First-principles data

| formula | space group | case | method | remark | result | experiment |
|---|---|---|---|---|---|---|
| MoSiAs | P4/nmm, No. 129 | - | GGA-PBE | - | formation energy from the elements -0.26 eV per atom | - |
| Ga₂AlNAs₂ | P3m1, No. 156 | ε_biax = -0.75% in the (0001) plane | GGA-PBE | - | out-of-plane strain ε⊥ for the (0001) orientation 0.383 % | - |
| In₂PN | P4̄m2, No. 115 | - | r²SCAN | without LO-TO splitting | highest-frequency Γ mode without LO–TO splitting 441 cm⁻¹ | - |
| LuTaO₄ | P4̄m2, No. 115 | - | GGA-PBEsol | - | lowest zone-center optical phonon frequency (negative if imaginary) -154.5 cm⁻¹ | - |
| AgYS2 | R-3m | on the lattice of NaYS2 | PET-MAD-S 1.6 (machine-learned potential) | - | elastic modulus C11 107.5 GPa; elastic modulus C12 45.03 GPa; elastic modulus C13 36.44 GPa; elastic modulus C33 70.87 GPa; elastic modulus C44 -7.79 GPa | - |
| tetragonal HfO₂ | - | at 2 gigapascals | PET-MAD-S 1.6 (machine-learned potential) | - | cell volume per atom 11.0 Å³/atom | HfO2 (P21/c) at ambient pressure: volume 11.53 Å³/atom (diffraction) |
| TaCoAl | Cmmm, No. 65 | at 4.5 gigapascals | GGA-PBEsol | - | maximum distance from Al to its first-shell neighbors 2.727 Å; relative volume change -2.249 % | - |
| MgY₂NiAg | Cmmm, No. 65 | - | r²SCAN | doubtful: it includes the strain energy of another functional's geometry | formation energy from the elements -0.35 eV per atom | - |
| NaCl-type AlAs | - | ε_biax = +1.5% in the (001) plane | GGA-PBEsol | - | density of states within about 0.2 eV of the Fermi energy 0.408 states/eV per atom; mean Fermi speed 7.409 10⁵ m/s; E_strained − E_unstrained 5.209 meV atom⁻¹; mean biaxial stress (tension positive) 2.876 GPa | - |
| ordered Sn₀.₃₇₅Ge₀.₃₇₅Si₀.₂₅ | P3m1, No. 156 | ε_biax = -0.5% in the (112̄0) plane | SevenNet-0 (machine-learned potential) | - | cell volume per atom 27.2 Å³/atom | - |
| α-VSO₅ | - | FM | GGA-PBEsol | - | max. atomic spin moment ms 0.972 μ_B | - |
| CdCo₃O₄ | P3m1, No. 156 | - | PW91 | not the ground state | formation energy from the elements -0.81 eV per atom | - |
| ordered TiGa₀.₅Al₀.₅ | Pmm2, No. 25 | +3% strain applied along the [100] axis | WC | - | calculated bandgap energy 0.00 eV | - |
| CuGeO₂ | P4/nmm, No. 129 | - | HSE | - | calculated bandgap energy 0.00 eV | - |
| Ta2NbCrN4 | P3m1 | -1.5% biaxial strain in the (11-20) plane | GGA-PBE | - | total magnetic moment per atom 0.15 Bohr magnetons per atom | - |
| PdPt₃Ge₂Si₂ | Pm, No. 6 | - | SevenNet-0 (machine-learned potential) | without LO-TO splitting | highest-frequency Γ mode without LO–TO splitting 345 cm⁻¹ | - |